{"formula": "NiFe2", "sg": "I4/mmm", "xc": "AM05", "mean atomic volume [Å^3/atom]": 11}
{"formula": "BaSrTiSnO6", "sg": "Pmmm", "case": "under 7.5 GPa pressure", "xc": "r²SCAN", "mean atomic volume [Å^3/atom]": 13}
{"formula": "Cu2CdTiSe4", "sg": "I-42m", "xc": "SevenNet-l3i5 (machine-learned potential)", "elastic tensor component C44 [GPa]": 18.63, "VRH Poisson's ratio": 0.383, "longitudinal wave velocity of the polycrystalline aggregate [km s⁻¹]": 3.811, "shear sound speed (polycrystalline) [km s⁻¹]": 1.659, "Debye temperature ΘD from the average sound velocity [K]": 192.8}
{"formula": "ordered In0.5Ga1.5O3", "sg": "R32", "xc": "SevenNet-l3i5 (machine-learned potential)", "mean atomic volume [Å^3/atom]": 11}
{"formula": "ordered GeS0.125Se0.625Te0.25", "sg": "Pm", "xc": "rev-vdW-DF2", "cell parameter a [Å]": 4.463, "b-axis lattice constant [Å]": 3.943, "unit cell dimension c [Å]": 22.18, "D_calc [g cm⁻³]": 5.375, "mean nearest-neighbour (NN) spacing [Å]": 2.585, "interaxial angle β in the conventional cell [deg]": 90.01}
{"formula": "MoAl3", "sg": "I4/mmm", "xc": "GGA-PBEsol", "cell parameter a [Å]": 3.775, "unit cell dimension c [Å]": 8.317, "D_calc [g cm⁻³]": 4.955, "mean nearest-neighbour (NN) spacing [Å]": 2.670, "shortest center-to-vertex distance in the Mo coordination polyhedron [Å]": 2.670, "longest Mo–neighbour distance in the first coordination sphere [Å]": 2.808}
{"formula": "TiNbAlC", "sg": "P-6m2", "case": "under biaxial strain of -0.8% in the (0001) plane", "xc": "r²SCAN", "lattice strain Δd/d0 of the (0001) planes [%]": 0.510}
{"formula": "Pt2PbSi", "sg": "Pmc21", "xc": "PET-MAD-S 1.6 (machine-learned potential)", "remark": "without LO-TO splitting", "highest phonon wavenumber at q = 0 (without LO–TO splitting) [1/cm]": 357}
{"formula": "AgCrP2Se6", "case": "sheet, +2.4% uniaxial strain in its plane, at right angles to a shortest lattice vector", "xc": "HSE06", "net spin moment [μB/atom]": 0.3}
{"formula": "β-quartz SiO2", "case": "(10-10)-plane biaxial strain: +2%, cell clamped out of plane", "xc": "rigid-ion Morse (force field)", "total energy per atom referenced to zero strain [meV per atom]": 10.53, "half-trace of the in-plane stress tensor (compression negative) [GPa]": 5.887}
{"formula": "SrHfO3", "sg": "Imma", "xc": "GGA-PBEsol", "mean atomic volume [Å^3/atom]": 13}
{"formula": "In3PAs2", "sg": "Imm2", "xc": "GGA-PBE", "mean atomic volume [Å^3/atom]": 28}
{"formula": "Mn3GaN", "sg": "Pm-3m", "xc": "GGA-PBE", "mean atomic volume [Å^3/atom]": 11, "expt.": "volume 11.85 Å³/atom (diffraction)"}
{"formula": "cubic perovskite SrZrO3", "xc": "MACE-MPA-0 (machine-learned potential)", "GH [GPa]": 87.84, "Young's modulus (Voigt–Reuss–Hill average) [GPa]": 222.0, "elastic tensor component C11 [GPa]": 315.9, "elastic tensor component C12 [GPa]": 76.99, "elastic tensor component C44 [GPa]": 71.38, "VRH Poisson's ratio": 0.264, "expt.": "SrZrO3 (Pnma): Poisson's ratio 0.25; SrZrO3 (perovskite, Pnma): Young's modulus 169.5 GPa (ceramic, pressureless sintered, nanoindentation)"}
{"formula": "CrFeCo4Ge2", "sg": "R-3m", "xc": "GGA-PBEsol", "D_calc [g cm⁻³]": 8.943, "mean nearest-neighbour (NN) spacing [Å]": 2.429, "cell parameter a [Å]": 4.006, "unit cell dimension c [Å]": 19.59, "average Co-site bond length (first coordination sphere) [Å]": 2.550}
{"formula": "gahnite (ZnAl2O4)", "case": "under biaxial strain of -1.5% in the (001) plane", "xc": "MACE-MPA-0 (machine-learned potential)", "mean atomic volume [Å^3/atom]": 10, "expt.": "unstrained ZnAl2O4 (Fd-3m): volume 9.46 Å³/atom (diffraction)"}
{"formula": "SrPtAs", "sg": "P63/mmc", "case": "-3.6% axial strain along [1-100] at fixed cross-section", "xc": "PET-OMat-S (machine-learned potential)", "frequency of the lowest Γ-point optical mode (negative values denote imaginary frequencies) [1/cm]": 28.54}
{"formula": "dhcp Co", "sg": "P63/mmc", "xc": "r²SCAN", "mean density of states in a window of roughly ±0.2 eV centred on EF [states/eV per atom]": 0.692, "average band velocity magnitude at EF [10⁵ m/s]": 4.004, "spin polarization near EF [%]": -63.32, "largest local spin magnetic moment μ_spin [μ_B]": 1.841, "expt.": "Co (phase not stated): ordered moment 1.71 μB (for Co, net of 3d and 4s parts, neutron diffraction)"}
{"formula": "GaAl2PAs2", "sg": "P3m1", "xc": "GGA-PBEsol", "mean atomic volume [Å^3/atom]": 22}
{"formula": "YAlGa2N4", "sg": "I-4", "case": "uniaxial strain ε = -1.6% along [001]", "xc": "GGA-PBEsol", "orientationally averaged effective hole mass (harmonic average) [m₀]": 1.680, "total energy per atom referenced to zero strain [meV per atom]": 0.692, "uniaxial normal stress (compression negative) [GPa]": -1.031}
{"formula": "CaCdAsBr", "sg": "Pmm2", "xc": "PET-OMAD-S (machine-learned potential)", "B0 [GPa]": 22}
{"formula": "HfSnSe4", "case": "2D form", "xc": "r²SCAN", "work function φ [eV]": 6.1}
{"formula": "VSn3S7Se", "sg": "P3m1", "case": "under biaxial strain of +1% in the (0001) plane", "xc": "rev-vdW-DF2", "lattice strain Δd/d0 of the (0001) planes [%]": -1.005}
{"formula": "TaSSe", "case": "2D form, fixed MoSSe cell", "xc": "LDA", "calculated E_gap [eV]": 0.0}